Simulation summary

YNbO4 (P21/c), -1.5% isotropic strain within the (100) plane; PET-OMAD-S (machine-learned potential); volume per atom 12.8 Å³ per atom; vs experiment: unstrained YNbO4 (C2/c): volume = 12.22 Å³/atom (diffraction)
LiCuF2 (P4/mmm); PBEsol+D3(BJ) (remark: doubtful: it relaxed to a cell whose proportions differ from the given one's by over 8%); volume per atom 10.0 Å³ per atom
NiCu8Sb3 (I-4m2); PET-MAD-S 1.6 (machine-learned potential); volume per atom 14.2 Å³ per atom
cubic perovskite SrSnO3; GGA-PBEsol; volume per atom 13.4 Å³ per atom; vs experiment: SrSnO3 (Pnma): volume = 13.13 Å³/atom (diffraction)
Ta2NbVGe2 (P3m1); PET-OMat-S (machine-learned potential); volume per atom 17.6 Å³ per atom
RuNi (P4/mmm); r²SCAN; volume per atom 12.1 Å³ per atom
B2NP (R3m); GGA-PBE; volume per atom 8.9 Å³ per atom
Fe3CoPt3Ni5 (Pmmm); GGA-PBEsol; volume per atom 11.9 Å³ per atom
CdSiBi2 (I-42d); PET-OMAD-S+D3(BJ) (machine-learned potential); volume per atom 31.7 Å³ per atom
YSeH (P-6m2), uniaxial strain ε = +1.2% along [11-20]; LDA; volume per atom 15.7 Å³ per atom
PbZnS2 (R-3m); GGA-PBE; volume per atom 21.4 Å³ per atom
BaZnVO4 (I4mm); LDA; volume per atom 13.4 Å³ per atom